First-principles data

| Formula | Symmetry | System | measured | Functional | Remark | Volume [Å³ per atom] |
|---|---|---|---|---|---|---|
| monoclinic Bi₂Sb₂SSeTe₄ | Cm | - | - | SevenNet-0+D3(BJ) (machine-learned potential) | - | 30 |
| trigonal BaAl₂SiSn | P3m1 | - | - | r2SCAN+SOC | - | 27 |
| tetragonal Hg₃SSe₂ | I4̄m2 | - | - | HSE06 | - | 28 |
| cubic NO₂ | Im3̄ | P = 4 GPa | NO2 (Im-3) at ambient pressure: volume = 12.94 Å³/atom (100 K, diffraction) | rVV10 | - | 11 |
| monoclinic Zn₃SiGe₂P₆ | C2 | - | - | PBEsol | - | 19 |
| LuAg2In | I4/mmm | - | - | SevenNet-l3i5 (machine-learned potential) | - | 21 |
| tetragonal CrW₃Sb₈ | P422 | - | - | MACE-MPA-0 (machine-learned potential) | not the ground state | 21 |
| hexagonal FePd₅ | P6̄2m | - | - | N12 | - | 14 |
| rhombohedral LaCoO₃ | - | - | LaCoO3 (Pm-3m): volume = 11.15 Å³/atom (diffraction) | MACE-MPA-0 (machine-learned potential) | - | 12 |
| AgRhS2 | R3m | - | - | r²SCAN | - | 18 |
| rhombohedral InGeSb₂ | R3̄m | - | - | PBEsol | - | 25 |
| tetragonal BaTaO₃ | P4/mmm | - | - | PBEsol | - | 14 |